DFT results

Q: What does PBE+U give for monoclinic FeSO3F (space group P21/c)?
A: The total magnetic moment per atom is 0.00 Bohr magnetons per atom.

Q: What does MACE-MPA-0+D3(BJ) (machine-learned potential) give for Zr3GeO8 (space group Cmmm)?
A: The bulk modulus B is 190 GPa.

Task: estimate the r2SCAN meta-GGA result for Sb (space group Im-3m).
Answer: unit cell dimension a 3.770 Å, theoretical density 7.545 g cm⁻³ and mean NN distance 3.265 Å
When Sb (grey, R-3m) is measured, the density is 6.68 g/cm³ (293 K).

Task: estimate the GGA-PBE result for hexagonal NiPtCo2P2 (space group P-62m).
Answer: V/N 12.0 Å3/atom

Task: estimate the PET-OMAD-S (machine-learned potential) result for trigonal IrPbPAs (space group P3m1) (remark: doubtful: it relaxed to a cell whose proportions differ from the given one's by over 8%).
Answer: E_f 0.06 eV per atom

Q: What does PET-OMat-S (machine-learned potential) give for monoclinic Sn4S5Se3 (space group Cm) (remark: without LO-TO splitting)?
A: The ω_max(Γ) is 292 cm^-1.

Task: estimate the PBE+D4 result for rhombohedral Zn4MgS5 (space group R3m).
Answer: CBM effective mass 0.18 m0

Q: What does r2SCAN meta-GGA give for wurtzite GaN ((11-20) biaxial strain, ε = +1.2%)?
A: The calculated energy gap is 2.10 eV.
When unstrained GaN (wurtzite, P63mc) is measured, the band gap is 3.4 eV (optical).